Computed values

* Bi2ZnCa2 (Pmc21): r2SCAN+rVV10 theoretical band gap 0.00 eV
* ZnKP (R-3m): HSE06 hybrid DFT theoretical band gap 1.26 eV
* CuRbSe (P4/nmm): r2SCAN meta-GGA theoretical band gap 0.62 eV
* Ba3Cs2I8 (C2): HSE06 hybrid DFT theoretical band gap 4.58 eV
* ZnRhPa (P-6m2): r2SCAN meta-GGA theoretical band gap 0.00 eV
* Pb2BaI3Cl3 (P-6): HSE06+D3 theoretical band gap 4.05 eV
* MgS2O7 (C2): HSE06 hybrid DFT theoretical band gap 7.73 eV
* Cr2Li5H13 (P1): r2SCAN meta-GGA theoretical band gap 2.31 eV
* HgHo3N (Cmcm): r2SCAN meta-GGA (remark: 4f levels left out) theoretical band gap 0.00 eV
* AgPt2Re (R-3m): r2SCAN meta-GGA theoretical band gap 0.00 eV
* Co2Hf2SbAs (P-4m2): HSE06 hybrid DFT theoretical band gap 1.53 eV
* NaAsSe2 (Cc): rev-vdW-DF2 theoretical band gap 0.94 eV; vs measured: NaAsSe2 (Pc): band gap 1.75 eV (powder, optical absorption edge)
* SnSe (P63mc): HSE06 hybrid DFT theoretical band gap 0.30 eV; vs measured: SnSe (Pnma): band gap 0.9 eV (approximate)
* Sn2IF3 (Cmcm): DD-r2SCANH with spin-orbit coupling theoretical band gap 3.83 eV
* TlF (P63/m): r2SCAN+rVV10 theoretical band gap 3.24 eV
* RhCuSe2 (R3m): r2SCAN meta-GGA theoretical band gap 0.00 eV
* NaBH4 (R3): r2SCAN meta-GGA theoretical band gap 7.03 eV
* SrK4As2 (R-3m): HSE06 hybrid DFT theoretical band gap 0.00 eV
* LuTaN (P4/nmm), no spin: r2SCAN meta-GGA theoretical band gap 0.00 eV
* LuHgF3 (Pm-3m): r2SCAN+rVV10 theoretical band gap 3.44 eV
* VCuBr3 (Cmcm): r2SCAN+U+rVV10 theoretical band gap 2.43 eV
* Ba3C2N4Te (P-3m1): HSE06 hybrid DFT theoretical band gap 2.39 eV
* TaI3Br (P-1): HSE06 hybrid DFT theoretical band gap 1.57 eV
* Sr4SeS3 (Pm-3m): HSE06 hybrid DFT theoretical band gap 3.35 eV
* Al3NiSc3Ge2 (P-62m): r2SCAN meta-GGA theoretical band gap 0.00 eV
* ZnLaH (P4/mmm): r2SCAN meta-GGA theoretical band gap 0.00 eV
* CuOHF (Pna21): HSE06 hybrid DFT theoretical band gap 4.08 eV
* CoBaN (P63/mmc): r2SCAN+rVV10 theoretical band gap 0.93 eV
* Zr2FeP2 (P63mc): r2SCAN+rVV10 theoretical band gap 0.00 eV
* CuAgS (Pnma): DFT (PBE) theoretical band gap 0.50 eV; vs measured: CuAgS (room-temperature orthorhombic (beta), Cmc21): band gap 1.25 eV (powder, 300 K, diffuse reflectance)
* KOH·H2O (Pmm2): r2SCAN+rVV10 theoretical band gap 4.43 eV
* CaLaNiO4 (P4/mmm): r2SCAN meta-GGA theoretical band gap 0.00 eV